## TiMoN2 (P6_3/mmc)
HISS results
calculated band gap by HISS: 0.00 eV

## BaIn2Se4 (Fddd)
HISS results
calculated band gap by HISS: 3.04 eV
calculated excess of the least direct gap over the band gap by HISS: 0.00 eV
experiment: band gap 2.62 eV (single crystal, 11 K, optical energy gap)

## Be2Ge2AsP3 (C2)
HISS results
calculated band gap by HISS: 1.78 eV
calculated excess of the least direct gap over the band gap by HISS: 0.34 eV

## LaAgO2 (R-3m)
HISS results
calculated band gap by HISS: 4.63 eV
calculated excess of the least direct gap over the band gap by HISS: 0.04 eV

## orthorhombic GdAlO3
HISS results
calculated band gap by HISS: 7.69 eV
calculated excess of the least direct gap over the band gap by HISS: 0.00 eV
experiment: optical gap 7.08 eV (host exciton energy)

## alpha-SrSiO3
HISS results
calculated band gap by HISS: 7.36 eV
calculated excess of the least direct gap over the band gap by HISS: 0.06 eV

## ilmenite-type MgGeO3 (R-3)
HISS results
calculated band gap by HISS: 7.10 eV
calculated excess of the least direct gap over the band gap by HISS: 0.15 eV
experiment: MgGeO3 (Pbca): optical gap 5.68 eV (polycrystal, 295 K, diffuse reflectance)

## ordered Cd0.2Zn0.8O (I-4m2)
HISS results
calculated band gap by HISS: 2.72 eV
calculated excess of the least direct gap over the band gap by HISS: 0.00 eV

## ordered Cd0.75Zn0.25Se (P-43m)
HISS results
calculated band gap by HISS: 2.08 eV
calculated excess of the least direct gap over the band gap by HISS: 0.00 eV

## Rb2Zn3O4 (C2/c)
HISS results
calculated band gap by HISS: 3.98 eV
calculated excess of the least direct gap over the band gap by HISS: 0.00 eV

## Y2CTe (P6_3/mmc)
HISS results
calculated band gap by HISS: 0.00 eV

## Ba3Ga2O6 (I4/mmm)
HISS results
calculated band gap by HISS: 3.20 eV
calculated excess of the least direct gap over the band gap by HISS: 0.49 eV

## chalcopyrite CuGaSe2 (I-42d)
HISS results
calculated band gap by HISS: 1.86 eV
calculated excess of the least direct gap over the band gap by HISS: 0.00 eV
experiment: band gap 1.68 eV (chalcopyrite, 300 K)

## Ga3SiCN3 (Pm)
HISS results
calculated band gap by HISS: 4.65 eV
calculated excess of the least direct gap over the band gap by HISS: 0.00 eV

## β-quartz SiO2
HISS results
calculated band gap by HISS: 8.55 eV
calculated excess of the least direct gap over the band gap by HISS: 0.20 eV
experiment: SiO2 (amorphous, fused silica): band gap 8.9 eV

## ordered Mg0.5Cd0.5Se (P-4m2)
HISS results
calculated band gap by HISS: 2.90 eV
calculated excess of the least direct gap over the band gap by HISS: 0.00 eV

## Cu2ZnSiTe2S2 (Fmm2)
HISS results
calculated band gap by HISS: 1.28 eV
calculated excess of the least direct gap over the band gap by HISS: 0.00 eV

## Ag2GaAlO4 (P-3m1)
HISS results
calculated band gap by HISS: 3.22 eV
calculated excess of the least direct gap over the band gap by HISS: 1.46 eV

## KHoS2 (R-3m)
HISS results
remark: 4f levels left out
calculated band gap by HISS: 3.72 eV
calculated excess of the least direct gap over the band gap by HISS: 0.83 eV

## CuGaSeS (I2_12_12_1)
HISS results
calculated band gap by HISS: 2.27 eV
calculated excess of the least direct gap over the band gap by HISS: 0.00 eV
experiment: CuGaSeS (I-42d): optical gap 1.92 eV (temperature not clearly stated, probably 77 K, absorption)